Simulation summary

Ba2UCoO6 (space group Fm-3m) by PBEsol => ΔE_f -2.67 eV/atom
ordered PbSnS1.5Te0.5 (space group No. 2), (1 0 0)-oriented surface, film 20.7 angstroms in thickness by r2SCAN => film thickness (nucleus to nucleus) 20.56 Å, shortest interatomic distance 2.660 Å
barium zincate (BaZnO2) (space group No. 63) by optB88-vdW => ΔE_f -2.33 eV/atom
Au-Cu-In compound Au3CuIn (space group No. 14), (0 0 1)-oriented surface, film 16.6 angstroms in thickness by BEEF-vdW => work function φ 4.74 eV
Tl2ZnF4 (thallium zinc fluoride) (space group No. 139), (1 0 0)-oriented surface, film 10.3 angstroms in thickness by PET-MAD-S 1.6 (machine-learned potential) => surface energy σ 0.37 J m-2
chalcopyrite AgGaS2 (space group I-42d), Zn substituting for Ag, 25% Zn by r2SCAN => lattice parameter a 5.693 Å, c-axis lattice parameter 10.65 Å, average bond length at the dopant site (4 nearest neighbors) 2.360 Å, ΔV/V (per-atom volumes) 0.286 %
GaAl6P3As4 (space group No. 2), neutral vacancy on the phosphorus sublattice (V_P) (site 2 of 2), 28-atom host supercell, chemical potentials taken from the elemental phases by PET-MAD-S 1.6 (machine-learned potential) => defect formation enthalpy ΔH_f 0.64 eV
YBiO3 (yttrium bismuth oxide) (space group No. 148), (0001)-oriented surface, film 19.7 angstroms in thickness by HSE06 => calculated E_g 3.74 eV; vs experiment: YBiO3 (defective fluorite-type cubic, Fm-3m): smallest direct gap = 3.6 eV (film, spectroscopic ellipsometry and optical transmission)
ordered Ga1.5Al0.5NP (space group No. 38), mercury incorporated on the aluminum sublattice (Hg_Al), substituted fraction x = 1/4 by SCAN+rVV10 (remark: doubtful: it includes the strain energy of another functional's geometry) => ΔE_sub 3.31 eV
In2Ga5As2Sb5 (space group No. 44), tellurium incorporated on the arsenic sublattice (Te_As), substituted fraction x = 1/4 by r2SCAN => lattice parameter a 4.391 Å, lattice parameter b 30.59 Å, c-axis lattice parameter 6.160 Å, average bond length at the dopant site (4 nearest neighbors) 2.815 Å, ΔV/V (per-atom volumes) 2.890 %
ordered Mg0.4Cd0.6S (space group No. 44), (0 1 0)-oriented surface, film 10.2 angstroms in thickness by HSE06 => IP 6.48 eV
Fe-Pt-Pd compound Fe4Pt3Pd (space group No. 123), neutral palladium on the iron site (Pd_Fe), 32-site supercell by r2SCAN => mean radial displacement of the defect's first coordination shell (positive outward) 0.021 Å, largest host-atom relaxation distance 0.043 Å
MgPb4Se5 (magnesium lead selenide) (space group No. 12), gallium incorporated on the lead sublattice (Ga_Pb) (site 1 of 2), substituted fraction x = 1/12 by r2SCAN (remark: doubtful: the moment doesn't fit the electron count, so bands are partly filled on this k-mesh) => calculated highest occupied to lowest unoccupied eigenvalue gap 0.000 eV, calculated largest spacing between adjacent energy levels near the Fermi level 0.204 eV
Y2Ni2Se (yttrium nickel selenide) (space group No. 166) by PBEsol => single-crystal elastic constant C13 62.61 GPa, single-crystal elastic constant C33 137.8 GPa, single-crystal elastic constant C44 38.00 GPa, largest local spin magnetic moment μ_spin 0.148 Bohr magnetons, Poisson's ratio (Hill) 0.328, longitudinal sound velocity v_l (polycrystalline) 4.753 km/s
RbKS (rubidium potassium sulfide) (space group No. 62), (0 1 0)-oriented surface, film 9.9 angstroms in thickness by HSE06 => calculated minimum direct energy gap 2.485 eV
Ca-Mg-In compound Ca3Mg3In2 (space group No. 189), (10-10)-oriented surface, film 20.8 angstroms in thickness by r2SCAN => calculated E_g 0.00 eV